First-principles data

Si4CSn3 [Cm], at 0.5 GPa; BEEF-vdW; average volume per atom: 22.3 Å3/atom
CuAl2-type In2Cu; GGA-PBEsol; average volume per atom: 19.0 Å3/atom
Sr2NiO3Cl [P4/nmm]; r²SCAN; average volume per atom: 15.3 Å3/atom
FeCo2Pt4Ni [P2/m]; GGA-PBEsol; average volume per atom: 13.0 Å3/atom
Cu4P2O9 [Pnma]; GGA-PBEsol (remark: doubtful); average volume per atom: 11.3 Å3/atom; vs lab value: Cu4P2O9 (P-1): volume 11.21 Å³/atom (diffraction)
TiCrIr6 [P-6m2]; GGA-PBEsol; average volume per atom: 13.7 Å3/atom
Au4CdHgBr8 [Amm2]; r²SCAN; average volume per atom: 31.7 Å3/atom
C12H12N2Te2 [P-1]; r²SCAN+D3(BJ); average volume per atom: 11.3 Å3/atom; vs lab value: volume 11.63 Å³/atom (93 K, diffraction)
B4N2PBi [Cm]; r²SCAN; average volume per atom: 13.4 Å3/atom
Y2NiZn [P2_1/m]; GGA-PBEsol; average volume per atom: 20.8 Å3/atom
Rh3Te2 [R32]; PET-OMat-S (machine-learned potential); average volume per atom: 20.5 Å3/atom; vs lab value: Rh3Te2 (Cmcm): volume 17.70 Å³/atom (diffraction)
RuAgF6 [R-3]; r²SCAN; average volume per atom: 14.4 Å3/atom
Hg2ZnSeTe2 [P3m1], at 2 GPa; r²SCAN; average volume per atom: 29.9 Å3/atom
Ru3Co3Ni [I4mm]; GGA-PBEsol; average volume per atom: 11.7 Å3/atom
delta′-niobium nitride; GGA-PBEsol; average volume per atom: 10.4 Å3/atom; vs lab value: volume 10.55 Å³/atom (diffraction)
Sn4As3P [Pm-3m]; TM; average volume per atom: 22.5 Å3/atom
Cu4Hg2SiGeS8 [Amm2]; SevenNet-l3i5 (machine-learned potential); average volume per atom: 20.1 Å3/atom
Sb6TeO12 [R-3]; GGA-PBEsol; average volume per atom: 15.7 Å3/atom
HfPtGe [Pnma], +1% biaxial strain in the (010) plane; GGA-PBEsol; average volume per atom: 16.7 Å3/atom
InB7P6As2 [P3m1], -1.6% biaxial strain in the (0001) plane; rev-vdW-DF2; average volume per atom: 13.4 Å3/atom
Si5Ge3Sn2 [Cm], -0.75% uniaxial strain along [001]; r²SCAN; average volume per atom: 23.3 Å3/atom
Pb4SSe2Te [F222], +1.5% biaxial strain in the (110) plane; GFN1-xTB (tight binding); average volume per atom: 27.0 Å3/atom
Pb4HgTe5 [I4/mmm], -2% biaxial strain in the (001) plane; r²SCAN; average volume per atom: 32.8 Å3/atom
DyCuPb [F-43m]; PET-OMat-S (machine-learned potential); average volume per atom: 23.5 Å3/atom
Ti3C2Si [P6_3/mmc]; PET-OMat-S (machine-learned potential); average volume per atom: 12.1 Å3/atom; vs lab value: volume 11.96 Å³/atom (diffraction)
InAlS2Se [Cmc2_1], -1.5% biaxial strain in the (010) plane; rev-vdW-DF2; average volume per atom: 23.2 Å3/atom
gold [Cmcm]; r²SCAN; average volume per atom: 17.6 Å3/atom; vs lab value: Au (Fm-3m): volume 16.88 Å³/atom (293 K, diffraction)
NiPtPdSi3 [P4mm], at 20 GPa; r²SCAN; average volume per atom: 12.0 Å3/atom
Pt2CoAl3 [P4/mmm]; SCAN+rVV10; average volume per atom: 12.9 Å3/atom
vanadium [Im-3m], +0.75% uniaxial strain along [111]; HISS; average volume per atom: 12.9 Å3/atom; vs lab value: unstrained V (Im-3m): volume 13.86 Å³/atom (diffraction)
Al2PAs [P1]; GFN1-xTB (tight binding); average volume per atom: 21.4 Å3/atom
ZnV2Se4 [C2/m]; r²SCAN; average volume per atom: 18.6 Å3/atom